Simulation summary

formula  space group  case  functional  remark  result  lab value
MgBeSe2  P-4m2  -  HSE  -  theoretical band gap 3.72 eV  -
SrY2Se4  Fd-3m  -  GGA-PBEsol  -  mean electron mass 0.49 m_e  -
Ca3Ag2Zn2P4  P-3m1  -  HISS  doubtful  theoretical band gap 0.36 eV  -
orthorhombic hafnium oxide Hf2O  Pnnm, #58  -  N12  -  density of states within about 0.4 eV of the Fermi level 0.375 states/eV per atom  -
tetragonal Mg-Rh-Cu compound Mg4RhCu3  P4/mmm, #123  -  r²SCAN  -  energy of formation -0.18 eV/atom  -
tetragonal magnesium zinc tin arsenide MgZnSn2As4  I-4, #82  -  PET-OMat-S (machine-learned potential)  without LO-TO splitting  top optical phonon 287 cm-1  -
Cu2CrS4  I-42m  -  M11-L  -  mean electron mass 1.82 m_e  -
RuCo2Ga3  P4/mmm  -  r²SCAN  -  volume 12.2 Å³/atom  -
orthorhombic Ru-In compound RuIn2  Fddd, #70  -  PET-OMAD-S (machine-learned potential)  -  bulk modulus 130 GPa  -
tetragonal beryllium zinc selenide Be4ZnSe5  I-4m2, #119  -  SevenNet-l3i5 (machine-learned potential)  -  bulk modulus 73 GPa  -
tetragonal La-Pt-Ga compound La2PtGa  P4/mmm, #123  -  GGA-PBEsol  -  mean Fermi velocity 3.833 10⁵ m/s; shear modulus (Hill average) 20.88 GPa; Young's modulus (Hill average) 57.18 GPa; elastic constant C11 109.7 GPa; elastic constant C12 59.57 GPa; elastic constant C13 62.34 GPa  -
hexagonal titanium indium oxide Ti2InO  P63/mmc, #194  -  MACE-MPA-0 (machine-learned potential)  -  energy of formation -1.37 eV/atom  -
Sr2AsCl  R-3m  -  PBEsol+D3  -  mean electron mass 0.40 m_e  -
monoclinic cadmium tantalum oxide CdTa2O6  C2/m, #12  -  HISS  -  theoretical band gap 6.22 eV  -
monoclinic tungsten molybdenum selenide WMoSe4  Cm, #8  at 6 GPa  HSE06+D3  -  theoretical band gap 1.08 eV  Mo0.5W0.5Se2 (monolayer, P63/mmc): optical gap 1.57 eV (monolayer, 300 K, photoluminescence)
tetragonal silver mercury aluminum telluride AgHg2AlTe4  I-42m, #121  at 6 GPa  evGW0@r2SCAN  -  theoretical smallest direct gap 1.339 eV  -
L12 Ni3Fe  Pm-3m, #221  -2% uniaxial strain along [110]  GGA-PBEsol  -  lowest optical phonon at the zone centre (negative if imaginary) 206.5 cm⁻¹  -
rhombohedral magnesium cadmium zinc oxide MgCd2Zn2O5  R3m, #160  -  HISS  -  elastic Debye temperature 352.7 K  -
MgTa2O6  Imm2  -  r²SCAN  -  energy of formation -3.05 eV/atom  -
tetragonal Ni-Ag-In compound NiAgIn4  P4/mmm, #123  -  r²SCAN  -  lattice constant a 4.443 Å; lattice constant c 6.559 Å; density 8.028 g/cm³; mean distance to the nearest neighbour 2.708 Å  -
orthorhombic ZrTaO4F  P2221, #17  -  GGA-PBEsol  -  elastic Debye temperature 466.9 K  -
cubic magnesium mercury sulfide MgHg3S4  P-43m, #215  -  GGA-PBEsol  -  lowest optical phonon at the zone centre (negative if imaginary) 22.35 cm⁻¹  -
rhombohedral barium selenide BaSe  R3m, #160  -  MS2  -  theoretical band gap 2.29 eV  BaSe (Fm-3m): band gap 3.7 eV
monoclinic zirconium hafnium niobium selenide Zr2HfNbSe8  C2/m, #12  -  HSE  -  theoretical band gap 0.00 eV  -